First-principles data

| crystal | space group | case | method | remark | result | experiment |
|---|---|---|---|---|---|---|
| MoN3W2 | P-6m2 | neutral vacancy on the molybdenum sublattice (V_Mo), 24-atom cell, from the pure elements | PBEsol | - | energy of formation -0.81 eV | - |
| ordered RuGe0.5Si0.5(001) slab | P21 | 14.5 Å film | PBE | - | avg. NN distance rNN 2.415 Å; extent of the slab's atomic coordinates along the surface normal 13.57 Å; minimum distance between any two atoms 2.336 Å | - |
| 2H-CuAlO2 | P63/mmc | (11-20) surface, 7.1 Å film | PBEsol | - | electron affinity χ 3.11 eV | - |
| ordered Si1.5Ge1.5N4 | Pm | - | PET-OMat-S (machine-learned potential) | - | mixing energy relative to Si3N4 and Ge3N4 in the P63/m structure 13.84 meV/atom | - |
| tetragonal FeTe | - | - | PBE+D2 | - | density of states within about 0.2 eV of the Fermi energy 0.703 states/eV per atom; average electron speed at the Fermi level 3.044 10⁵ m/s; spin polarization near EF 22.87 %; maximum site-projected spin moment 2.186 μ_B | ordered moment 2 μB (for Fe) |
| B2NP(11-20) slab | R3m | 7.2 Å film | vdW-DF | doubtful: it includes the strain energy of another functional's geometry | E_surf 0.49 J/m2 | - |
| ordered LiTa0.5Nb0.5O3 | R3 | neutral vacancy on the tantalum sublattice (V_Ta), 40-atom cell, from the pure elements | WC | doubtful: it includes the strain energy of another functional's geometry | energy of formation 17.73 eV | - |
| ε-GaTe | - | free-standing 2D crystal, 1 layer | HSE06 | - | theoretical Eg 2.21 eV | GaTe (C2/m): band gap 1.67 eV (nanostructure, 4 layers, room-temperature photoluminescence peak) |
| PbHg2Zn3Se6 | Cm | - | PET-MAD-S 1.6 (machine-learned potential) | - | B0 30 GPa | - |
| C | R-3 | (10-11) surface, 13.4 Å film, hydrogen-capped | PBEsol | - | γ (relative to bulk and molecular H2) -1.591 J/m2 | - |
| ordered Sc0.5In0.5N | P3m1 | - | mBJ | - | theoretical widest band gap in the vicinity of the Fermi level 2.472 eV; theoretical energy of the lowest unoccupied state relative to the highest occupied state 2.472 eV | - |
| B3N2P | Cm | neutral vacancy on the phosphorus sublattice (V_P) (site 2 of 2), 36-atom cell, from the pure elements | PBE+D3(BJ) | doubtful: it includes the strain energy of another functional's geometry | energy of formation 2.48 eV | - |
| B8Nb3Zr | P6/mmm | neutral zirconium on the niobium site (Zr_Nb), 24-atom cell | PBE | - | density of states within about 0.4 eV of the Fermi energy 0.283 states/eV per atom | - |
| Ge2SSe | Pmc21 | sheet, 2 layers | LDA | - | theoretical Eg 0.82 eV | bulk Ge2SSe (alloy, Pnma): band gap 1.28 eV (optical absorption) |
| ordered Ge0.25Si0.75O2 | Cmmm | - | PBE | - | unit cell dimension a 6.035 Å; unit cell dimension b 6.083 Å; cell length c 5.486 Å | - |
| Cs2NiO2 | I4/mmm | Pt substituting for Ni, 1 in 5 | LDA | - | M_tot per cell 6 μ_B; maximum site-projected spin moment 1.146 μ_B | - |
| rhombohedral Sb(10-11) slab | R-3m | 18.0 Å film | PET-OMAD-S (machine-learned potential) | - | E_surf 0.36 J/m2 | - |
| 2H-AlN(10-10) slab | - | 5.4 Å film | rVV10 | - | ionization potential 5.82 eV | AlN (P63mc): ionisation energy 9.5 eV (air-exposed epitaxial film, unchanged after sputter and anneal, synchrotron ARUPS) |
| HfO4Sn(010) slab | P21/c | 9.6 Å film | r2SCAN | - | ionization potential 8.17 eV | - |
| SeTi(100) slab | Pnma | 12.8 Å film | PBEsol | - | vacuum work function 4.76 eV | - |
| SnGe3 | R3m | - | TPSS | - | density of states within about 0.4 eV of the Fermi energy 0.074 states/eV per atom | - |
| AsIn3Sb2(10-10) slab | P-3m1 | 14.2 Å film | PBEsol | - | vacuum work function 4.45 eV | - |
| C2Ca(001) slab | Cmcm | 11.9 Å film | SevenNet-l3i5 (machine-learned potential) | - | E_surf 0.47 J/m2 | - |
| NbO4Ti | I-4m2 | - | WC | - | magnetization M 0.10 Bohr magnetons per atom | - |